DFT results

We ran r²SCAN on trigonal Ga₈S₉ (P3̄m1, #164) and found that its energy of formation is -0.8 eV/atom.
When rhombohedral SnPo (R3̄m, #166) is calculated with r2SCAN+rVV10, the density is 7.78 g/cm³, the energy above competing phases is -49 meV/atom, the cohesive energy is 3.11 eV/atom and the states at Fermi level is 0.05 per eV per atom.
When tetragonal PrAcO₂Te (P4/nmm, #129) (temperature: 300) is calculated with GGA-PBEsol, the lattice thermal conductivity in its best direction at 300 K by the Boltzmann equation in PBEsol is 8.74 W/(m K), the mean lattice thermal conductivity with one isotope of each element at 300 K by the Boltzmann equation in PBEsol is 6.67 W/(m K), the share of the heat-carrying phonons' scattering that is by four-phonon collisions at 300 K by the Boltzmann equation in PBEsol is 13 % and the free path beyond which half of the heat is carried at 300 K by the Boltzmann equation in PBEsol is 21.4 nm.
When monoclinic ThPaPt₂ (P2₁/c, #14) is calculated with r2SCAN, from the Fermi surface, the mean plasma frequency is 2.80 eV.
We ran GGA-PBEsol on hexagonal BaCu₂Ga (P6₃/mmc, #194) and found that its logarithmic mean energy of the phonons that couple is 7.9 meV, its London penetration depth without defects is 51 nm, its coherence length without defects is 346 nm, its spread of the superconducting gap over the Fermi surface is 69 % and its product of λ and the phonons' mean square energy is 65 meV².
We ran r²SCAN on Sc3IF8 (P4/mmm) and found that its net moment is 0.0 μB/atom.
We ran r2SCAN+rVV10 on tetragonal Ga₂TeS₂ (I4₁md, #109) and found that its density is 4.34 g/cm³, its energy above competing phases is -18 meV/atom and its cohesive energy is 3.63 eV/atom.
When rhombohedral Sr₂BiInO₆ (R3̄, #148) is calculated with the Wannier-Mott model (on r2SCAN's masses and permittivity), the radius of the exciton by the Wannier-Mott model is 7.1 Å and the binding energy of the exciton by the Wannier-Mott model is 0.204 eV.
When AgZnVO4 (I-4) is calculated with HSE, the calculated least direct gap is 3.86 eV.
In the lab, BiOCl (P4/nmm) shows a volume of 18.52 Å³/atom (diffraction). We ran r2SCAN+D4 on tetragonal BiOCl (P4/nmm) and found that its volume is 19 Å³/atom.
In experiments on Ag3SbS3 (R3c), the band gap is 1.91 eV (single crystal, 300 K, optical absorption edge). We ran HSE on pyrargyrite (Ag3SbS3) (R3c) and found that its calculated least direct gap is 2.32 eV and its calculated band gap with spin-orbit coupling is 1.64 eV.
When tetragonal LuZnAsO (P4/nmm, #129) (temperature: 300) is calculated with Boltzmann equation in PET-OMat (on a structure that the potential relaxed and DFT didn't), the free path beyond which half of the heat is carried at 300 K by the Boltzmann equation in a learned potential is 6.5 nm.
We ran HSE on orthorhombic RbSb₃O₄Cl₂ (Amm2, #38) and found that its calculated least direct gap is 3.27 eV.
We ran r2SCAN+rVV10 on tetragonal La₂Ge₂Br (I4₁/amd, #141) and found that its energy of formation is -1.3 eV/atom.
We ran GGA-PBE on tetragonal LiFe₂P₂ (I4/mmm, #139) and found that its net moment is 0.0 μB/atom.
We ran r²SCAN on rhombohedral Li₄MgP₂ (R3m, #160) and found that its density is 1.79 g/cm³, its energy above competing phases is 22 meV/atom and its cohesive energy is 2.93 eV/atom.
When Bi2O3 (α, P21/c) is measured, the density is 9.39 g/cm³. When trigonal bismuth(III) oxide (P3̄m1, #164) is calculated with r²SCAN, the density is 10.08 g/cm³ and the energy above competing phases is 100 meV/atom.
When tetragonal CsK₅O₂I₂ (P4/mmm, #123) is calculated with r2SCAN+rVV10, the lowest optical vibration is 22 cm⁻¹, the highest vibration at Γ, with the longitudinal shift is 304 cm⁻¹ and the frequency of K in step with its own copies is 112 cm⁻¹.
When Ba2Nb3SbO12 (P1) is calculated with r²SCAN, the volume is 14 Å³/atom.
When rhombohedral UTc₂ (R3̄m, #166) is calculated with r2SCAN, from the Fermi surface, the mean plasma frequency is 3.58 eV.
We ran r²SCAN on tetragonal Cu₂ZnBr₄ (P4̄2m, #111) and found that its static permittivity is 6.
When orthorhombic scandium oxybromide (Cmcm, #63) is calculated with the Bethe-Salpeter equation (on r2SCAN's bands), the binding energy of the lowest singlet exciton by the Bethe-Salpeter equation is 0.878 eV, the height of the first bright exciton above the lowest singlet is 2 meV, the separation of the lowest singlet from the first that isn't dark is 2 meV, the total oscillator strength of the first bright exciton is 2.34 per nm³, the best-polarised oscillator strength of the first bright exciton is 7.0 per nm³ and the height of the lowest singlet exciton above the lowest triplet is 93.3 meV.
We ran r2SCAN+rVV10 on monoclinic CaTeI (P2₁/c, #14) and found that its density is 4.98 g/cm³, its energy above competing phases is 101 meV/atom and its cohesive energy is 3.52 eV/atom.
When tetragonal BaAc₂O₄ (I4̄2d, #122) is calculated with r²SCAN, the net moment is 0.0 μB/atom.